{"compound": "hexagonal ZnMgSe2", "space_group": "P-6m2", "method": "PBEsol+D3(BJ)", "volume [A^3/atom]": 22.3}
{"compound": "monoclinic PtPd2B2", "space_group": "C2", "method": "PET-OMat-S (machine-learned potential)", "volume [A^3/atom]": 12.2}
{"compound": "trigonal CrMo2W2N5", "space_group": "P3m1", "system": "+1.5% uniaxial strain along [0001]", "method": "DFT-PBEsol", "volume [A^3/atom]": 9.7}
{"compound": "C4H10Cl2N10Zn", "space_group": "C2/c", "system": "+2.4% biaxial strain in the (001) plane", "method": "PET-MAD-S 1.6+D3(BJ) (machine-learned potential)", "volume [A^3/atom]": 11.1, "experimental value": "unstrained C4H10Cl2N10Zn (C2/c): volume 11.06 Å³/atom (120 K, diffraction)"}
{"compound": "hexagonal Mn", "space_group": "P63/mmc", "system": "at 10 GPa", "method": "MEAM (force field)", "volume [A^3/atom]": 11.7, "experimental value": "Mn (I-43m) at ambient pressure: volume 12.20 Å³/atom (diffraction)"}
{"compound": "monoclinic Y6CP2S3", "space_group": "C2/m", "method": "MACE-MPA-0 (machine-learned potential)", "volume [A^3/atom]": 21.1}
{"compound": "tetragonal Cr2YSi2", "space_group": "I4/mmm", "method": "PET-OMat-S (machine-learned potential)", "volume [A^3/atom]": 16.1}
{"compound": "1T-TiS2", "method": "r2SCAN+D3(BJ)", "volume [A^3/atom]": 19.0, "experimental value": "volume 18.96 Å³/atom (diffraction)"}
{"compound": "NbSn2PtS8", "space_group": "P2/m", "method": "rev-vdW-DF2", "volume [A^3/atom]": 21.6}
{"compound": "CoNi", "space_group": "Pmma", "system": "at 10 GPa", "method": "EAM (force field)", "volume [A^3/atom]": 10.5}
{"compound": "tetragonal Cu2YGeP", "space_group": "I4mm", "method": "PET-OMat-S (machine-learned potential)", "volume [A^3/atom]": 16.1}
{"compound": "monoclinic ScLu3Ge4", "space_group": "Cm", "system": "-2% biaxial strain in the (010) plane", "method": "DFT-PBEsol", "volume [A^3/atom]": 19.4}